According to GGA-PBE, monoclinic yttrium hafnium titanium oxide Y$_{2}$HfTiO$_{7}$ [Cm] (+1% (100) biaxial strain, out-of-plane dimension fixed) has a calculated bandgap of 4.25 eV.
At the GGA-PBEsol level, monoclinic Pb$_{2}$TeSeO$_{6}$ [Pm] shows a calculated minimum direct band gap of 2.507 eV.
At the GGA-PBEsol level, a freestanding sheet of scandium telluride Sc$_{2}$Te$_{3}$ shows an ionization potential of 5.22 eV.
At the rev-vdW-DF2 level, orthorhombic PdSeS [Pca2$_{1}$] shows a longest Se–X distance (X = first-shell neighbor) of 2.477 Å.
According to DFT-LDA, orthorhombic cadmium mercury fluoride Cd$_{2}$HgF$_{6}$ [Immm] (+2% (100) biaxial strain, out-of-plane dimension fixed) has an average in-plane stress (tensile positive) of 4.785 GPa.
According to PBE+D3(BJ), tetragonal Sr$_{3}$Fe$_{2}$O$_{5}$I$_{2}$ [I4/mmm] has a ΔH$_{f}$ of -2.07 eV per atom.
At the GGA-PBEsol level, monoclinic In$_{2}$AlPAs$_{2}$ [Cm] (external pressure of 8 GPa) shows a direction-averaged hole mass m$_{h}$ (harmonic mean) of 0.162 m₀.
At the DFT-LDA level, HfTiN [Cmmm] (-3% uniaxial strain along [010], other dimensions held) shows a calculated bandgap of 0.00 eV.
At the HSE06 hybrid DFT level, trigonal ZrSn$_{2}$S$_{3}$Se$_{3}$ [P3m1] shows a calculated minimum direct band gap of 1.645 eV.
At the DFT-LDA level, rocksalt CdTe [Fm-3m] shows a DOS within ~0.2 eV of E$_{F}$ of 0.468 states/eV per atom and a mean carrier speed at the Fermi energy of 5.746 10⁵ m/s.
According to PET-MAD-S 1.6 (machine-learned potential), tetragonal In$_{2}$AlAs$_{2}$Sb [I-4m2] (remark: without LO-TO splitting) has an ω$_{max}$(Γ) of 338 cm⁻¹.
At the DFT-LDA level, monoclinic BiIn$_{3}$SeTe$_{5}$ [Cm] shows a volume per atom of 29.3 Å3/atom.
According to GGA-PBEsol, tetragonal mercury beryllium telluride HgBe$_{4}$Te$_{5}$ [I-4m2] has a calculated density of 5.983 g/cm3, a mean distance to the closest neighbouring atom of 2.476 Å, a lattice parameter a of 4.060 Å, a cell length c of 29.45 Å and an average Be-site bond length (4 nearest neighbors) of 2.448 Å.
According to SevenNet-l3i5 (machine-learned potential), cubic copper vanadium selenide CuV$_{2}$Se$_{4}$ [Fd-3m] (remark: not the ground state) has a ΔH$_{f}$ of -0.56 eV per atom.
According to GGA-PBEsol, MnNi [Amm2] has a volume per atom of 10.7 Å3/atom. Experiment gives MnNi (P4/mmm) a volume of 11.89 Å³/atom (diffraction).
According to GGA-PBEsol, rhombohedral ZnGeN$_{2}$ [R3m] ((0001) plane strained biaxially by +1.6%) has a strain energy E$_{s}$ of 6.267 meV per atom and an average in-plane stress (tensile positive) of 5.489 GPa.